Simulation summary

| compound | space group | system | experiment | functional | remark | result |
|---|---|---|---|---|---|---|
| CsNaAgSb | P$\bar{3}$m1 | - | - | r2SCAN+rVV10 | - | shear modulus μ 14 GPa; elastic modulus 33 GPa |
| LiCuBeSnS$_{4}$ | I$\bar{4}$ | V$_{\mathrm{S}}$ | - | the study of a defect in DD-RSH-CAM (with r2SCAN's lattice and size correction) | - | E$_{C}$ − E$_{D}$ (DD-RSH-CAM) 2.41 eV; defect acceptor ionization energy E$_{A}$ − E$_{V}$ from DD-RSH-CAM 2.95 eV; distance of the deepest anion-vacancy transition level from the closest band edge in DD-RSH-CAM 0.87 eV |
| Y$_{8}$Ir$_{24}$B$_{5}$ | Pm$\bar{3}$m | neutral V$_{\mathrm{Y}}$, Y-rich regime | - | r²SCAN | - | formation energy 4.9 eV |
| BaLa$_{2}$Ir$_{2}$H$_{12}$Te | C2/m | - | - | r²SCAN | - | bulk modulus B$_{0}$ 53 GPa |
| FeRh | P4/nmm | interstitial H | - | r²SCAN | - | H–host binding energy for a single guest atom -0.18 eV; lattice volume expansion due to a single hydrogen interstitial 3.1 Å³; change in total magnetization of the cell upon insertion of one H atom -0.22 μ_B; decrease in total magnetic moment on adding one H atom 0.22 μ_B |
| ScAlTeS2 | C2/m | - | - | HSE06+D3 | - | ΔH$_{f}$ -1.4 eV/atom |
| Ca2Pd5Cu5 | Pmmm | - | - | r²SCAN | - | V/N 16 Å³/atom |
| CaCuP | P6$_{3}$/mmc | - | CaCuP (hexagonal, planar Cu-P sheets, P63/mmc): band gap = 0.9 eV (film, optical transmission and reflection) | r²SCAN | - | calculated bandgap 0.0 eV |
| SrLaPd2As2O2 | P4mm | - | - | r²SCAN | - | calculated bandgap 0.0 eV |
| FeB | P$\bar{6}$m2 | - | FeB (FeB type, Pnma): saturation moment per atom = 0.56 μB (bulk magnetic measurements); FeB (Pnma): ordered moment = 1.1 μB (for Fe, 4 K, magnetisation) | r²SCAN | the magnetic order is undecided | highest magnetic moment on any atom 0.16 μ_B; saturation magnetisation μ_0M_s 0.00 T; absolute spin polarisation at the Fermi level 0.00 %; energy advantage of parallel spin alignment over the best alternative arrangement -1 meV per magnetic atom |
| Y$_{2}$Rh$_{2}$In | Cmmm | - | - | a learned potential, on a structure that the potential relaxed and DFT didn't | - | V$_{MLIP}$ (MLIP-relaxed geometry, not DFT-relaxed) 21.62 Å³/atom; MLIP formation energy (MLIP-relaxed structure, no DFT relaxation) -0.762 eV/atom; MLP-predicted formation energy with respect to competing phases for a structure relaxed by the MLP only, without DFT 88 meV per atom |
| Nb2C | P-3m1 | - | - | r2SCAN+rVV10 | - | bulk modulus B$_{0}$ 235 GPa |
| LaPrNi8Ru2 | Pmm2 | - | - | r²SCAN | - | ΔH$_{f}$ -0.1 eV/atom |
| CuAsSe2 | Pca21 | - | CuAsSe2 (phase not stated): formation enthalpy = -73.8 kJ/mol, or -0.191 eV/atom (298 K, EMF) | r2SCAN+rVV10 | - | ΔH$_{f}$ -0.1 eV/atom |
| BaSi$_{2}$O$_{2}$N$_{2}$ | Pbcn | (001) face | - | r²SCAN | - | ionisation potential from a semi-local functional 4.82 eV; semilocal electron affinity χ = E$_{vac}$ − E$_{C}$ 1.31 eV |
| ScP | F-43m | - | ScP (Fm-3m): density = 3.28 g/cm³ (X-ray), cohesive energy = 1062 kJ/mol (heats of formation) | r2SCAN+rVV10 | - | calculated density 2.45 g/cm³; energy relative to the most stable decomposition products 577 meV per atom; atomization energy per atom 5.01 eV/atom |
| Nd3Os4Ge13 | Pm-3n | - | - | r²SCAN | 4f moments left out | net magnetic moment μ 0.0 μB per atom |
| PdSnTe$_{3}$ | Pnma | - | - | r2SCAN+rVV10 | - | net magnetic moment μ 0.0 μB per atom |
| ZnSc$_{3}$GaAl$_{2}$O$_{10}$ | P2/m | - | - | r²SCAN | - | bulk modulus B$_{0}$ 191 GPa |
| ordered W$_{0.5}$Mo$_{0.5}$Re | Fm$\bar{3}$m | - | - | LDA | - | V/N 15 Å³/atom |
| Y$_{4}$In$_{2}$Se$_{7}$ | P2$_{1}$/m | - | - | HSE | - | calculated bandgap 1.1 eV |
| GeSb$_{3}$Te$_{6}$ | P2$_{1}$/m | - | - | r2SCAN+rVV10 | - | V/N 33 Å³/atom |
| MnRh2Ir2Ga3 | F-43m | (110) surface, slab: large | - | learned potential, on a structure that it relaxed and DFT didn't | - | O adsorption energy from a machine-learned potential (geometry optimized with that potential, not DFT) 0.40 eV |
| Zr3TaC4 | Pm-3m | (100) surface | - | r²SCAN | on the ZrTaC2 side of (100), N next to Ta, H to C | r²SCAN co-adsorption energy of adjacent NH$_{3}$ fragments -0.36 eV |